DFT results

According to PW91, cubic tantalum arsenide (F-43m) has an average DOS within approximately ±0.2 eV of the Fermi level of 1.229 states/eV per atom and an average Fermi velocity of 2.774 10⁵ m/s.
At the HSE06@PBE level, a freestanding sheet of gallium(II) sulfide (in the unit cell of GaSe) shows an IP of 6.49 eV.
At the MACE-MPA-0 (machine-learned potential) level, rhombohedral GdTlSeTe (R3m) shows an E_form of -1.25 eV per atom.
According to DFT-PBE, CdHgSe2 (R3m) has a G_VRH of 14.08 GPa, an isotropic Young's modulus in the Voigt–Reuss–Hill (VRH) scheme of 38.17 GPa, a Poisson's ratio from the Hill-averaged bulk and shear moduli of 0.356, a longitudinal sound velocity v_l (polycrystalline) of 3.127 km/s, a polycrystalline shear wave velocity of 1.479 km/s and a Debye characteristic temperature from elastic data of 158.8 K.
In experiments on HgS (F-43m), the volume is 25.05 Å³/atom (diffraction). According to DFT-PBEsol, rock-salt mercury sulfide (Fm-3m) has a V/N of 20.4 Å3/atom.
At the rev-vdW-DF2 level, trigonal Sc2GeSb2Se7 (P-3m1) (+1.5% equibiaxial strain in (0001)) shows an a-axis length of 4.014 angstrom, a lattice parameter c of 22.15 angstrom, a mass per unit volume of 5.151 g/cm³, a mean nearest-neighbor separation of 2.775 angstrom, a shortest center-to-vertex distance in the Sc coordination polyhedron of 2.639 angstrom and a d_max from Sc to its first coordination shell of 2.898 angstrom.
According to DFT-PBEsol, hexagonal Ni2AsSb (P-6m2) has an average DOS within approximately ±0.2 eV of the Fermi level of 0.570 states/eV per atom and an average Fermi velocity of 5.575 10⁵ m/s.
At the DFT-PBE level, Cr2WMoN4 (P3m1) (P3m1 order with 14% unlike pairs) shows a V/N of 9.2 Å3/atom.
At the DFT (LDA) level, SrMnO3 (Pm-3m) (remark: not the ground state) shows a total magnetic moment per atom of 0.60 μB/atom.
According to DFT-r2SCAN, orthorhombic TaMo (Cmmm) (+1.5% equibiaxial strain in (100)) has an average DOS within approximately ±0.2 eV of the Fermi level of 0.726 states/eV per atom and an average Fermi velocity of 6.525 10⁵ m/s.
According to PET-OMat-S (machine-learned potential), trigonal Cd2SeTe (P3m1) has an E_form of -0.53 eV per atom.
At the DFT (LDA) level, tetragonal CsAu4Se3 (P4/mmm) shows an a-axis length of 4.176 angstrom, a lattice parameter c of 10.63 angstrom, a mass per unit volume of 10.37 g/cm³ and a mean nearest-neighbor separation of 2.737 angstrom.
At the DFT-r2SCAN level, hexagonal manganese selenide (P63/mmc) (under uniaxial strain of -0.5% in the [0001] direction) shows a maximum site-projected spin moment of 4.215 μB, a strain energy of 0.264 meV per atom and a uniaxial stress (tension positive) of -0.572 GPa.
Experimentally, unstrained Li2MgPb (Fm-3m) has a volume of 19.49 Å³/atom (diffraction). According to DFT-r2SCAN, hexagonal Li2MgPb (P63/mmc) (+1.2% equibiaxial strain in (10-10)) has a V/N of 23.2 Å3/atom.
At the SevenNet-0+D3(BJ) (machine-learned potential) level, orthorhombic PbTiO4 (Cmmm) shows a V/N of 12.3 Å3/atom.
Experimentally, CoSi2 (Fm-3m) has a bulk modulus of 158 GPa (298 K, 660 A film on Si(100), from fitted C11 and C12, Brillouin scattering). At the DFT-PBEsol level, fluorite-type cobalt disilicide shows a bulk modulus of 195 GPa.